| compound | space group | case | functional | remark | volume [Å³/atom] | measured |
|---|---|---|---|---|---|---|
| Pd9Ni2Au | P4/mmm, tetragonal | at 3 GPa | r²SCAN | doubtful | 14.4 | - |
| TaTi3Co12 | Immm, orthorhombic | at 1.5 GPa | r²SCAN | doubtful | 11.8 | - |
| Cs2NiF4 | I4/mmm | - | r²SCAN+rVV10 | - | 17.9 | - |
| Ti3MoAl2 | P-3m1 | -0.75% uniaxial strain along [0001] | EAM (force field) | - | 17.6 | - |
| Ca2IrInO6 | C2/m, monoclinic | - | GGA-PBEsol | - | 12.4 | - |
| Ir5Fe | Pm, monoclinic | at 4 GPa | GGA-PBEsol | - | 13.5 | - |
| SnSb2O6 | C2/c, monoclinic | -1.6% biaxial strain in the (001) plane | r²SCAN | - | 12.5 | - |
| Mg3Hg3S4Te2 | P3m1, trigonal | - | MACE-MPA-0 (machine-learned potential) | - | 28.3 | - |
| NiPtCuAl3 | Pmm2, orthorhombic | at 7.5 GPa | GGA-PBEsol | - | 15.0 | - |
| Mg4Pt2GaPb | P-6m2, hexagonal | - | GGA-PBEsol | - | 19.1 | - |
| TaNiGa | P-62m | - | GGA-PBEsol | - | 13.9 | - |
| Bi2WO6 | C2/m, monoclinic | - | GGA-PBEsol | - | 13.8 | volume 14.40 Å³/atom (diffraction) |
| CuInSnTeSe3 | P1, triclinic | - | PET-OMat-S (machine-learned potential) | - | 29.1 | - |
| Ni3Cu | Pmm2, orthorhombic | - | PET-OMat-S (machine-learned potential) | - | 11.0 | - |
| HfNb2P | Cmcm, orthorhombic | at 5 GPa | MACE-MPA-0 (machine-learned potential) | - | 16.8 | - |
| Hg3Zn5S6Te2 | P3m1, trigonal | - | r²SCAN | - | 24.1 | - |